First-principles data

ordered In0.2Al0.8P (R3m) was studied in PET-OMAD-S+D3(BJ) (machine-learned potential), where its bulk modulus equals 83 GPa.
Within DFT (PBE), NiIr (P4/mmm) is found to have a volume of 12.8 Å³ per atom.
The (100) surface of HfGeO4 (Cmmm) (thickness t = 6.5 Å) was studied in DFT (r2SCAN), where its surface energy equals 0.92 J/m².
ordered W0.5Mo0.5O3 (Pm) was studied in PBE0@PBE, where its computed smallest direct gap equals 4.568 eV.
A neutral vacancy on the Nb sublattice (site 1 of 2) in ordered Ta0.5Nb0.5N (Cm) (24-atom supercell, referenced to the pure elements) was studied in PET-OMAD-S (machine-learned potential), where its formation energy equals 2.61 eV.
The (100) surface of In3PAsSb (Imm2) (thickness t = 8.6 Å) was studied in hybrid DFT (HSE06), where its electron affinity equals 3.64 eV.
ordered Sc0.6In0.4N (C2/m) was studied in DFT (PBEsol), where its lattice constant a equals 5.601 Å, its lattice constant b equals 3.234 Å, its lattice constant c equals 13.10 Å, its density equals 6.144 g/cm³, its mean distance to the nearest neighbour equals 2.255 Å and its mean distance from In to its 6 nearest neighbours equals 2.314 Å.
The (11-20) surface of Cd3SeTe2 (P3m1) (thickness t = 6.7 Å) was studied in DFT (PBE), where its ionization energy equals 5.24 eV.
Within DFT (PBE), a slab model of the (110) surface of HfSnS4 (film thickness ~8 Å, {100}-oriented with respect to the parent cubic axes, Te in place of the outermost S) is found to have an electron affinity of 5.34 eV.
Within DFT (PBEsol), a (0001) film of Cu (about 15 Å thick, with Ag for the outermost Cu) is found to have a computed band gap of 0.00 eV.
Within DFT (PBE), substitutional In on the Sn site in SnGe6C (P3m1) (1/4 substitution) (remark: doubtful: it includes the strain energy of another functional's geometry) is found to have a substitution energy of -0.08 eV.
Within DFT (PBEsol), Ni2In3 (P-3m1) is found to have a lattice constant a of 4.353 Å and a lattice constant c of 5.282 Å. In the lab, it shows a = 4.39 Å (experimental value quoted from a crystallographic compilation).
The (10-10) surface of Sc2InN3 (P-3m1) (8.4 Å film) was studied in SCAN, where its computed smallest direct gap equals 0.459 eV.
Within DFT (PBEsol), LiMg4B3N6 (Im-3m) is found to have a birefringence (extraordinary less ordinary index) of 0.000.
Within MACE-MPA-0 (machine-learned potential), a neutral Al self-interstitial in Ga5AlSb6 (P3m1) (36-atom supercell, referenced to the pure elements) is found to have a formation energy of 1.49 eV.
Within DFT (r2SCAN), a slab model of the (100) surface of CoGe (~11 Å thick, outermost Co replaced by Pt) is found to have a density of states within about 0.2 eV of the Fermi level of 0.482 states/eV per atom.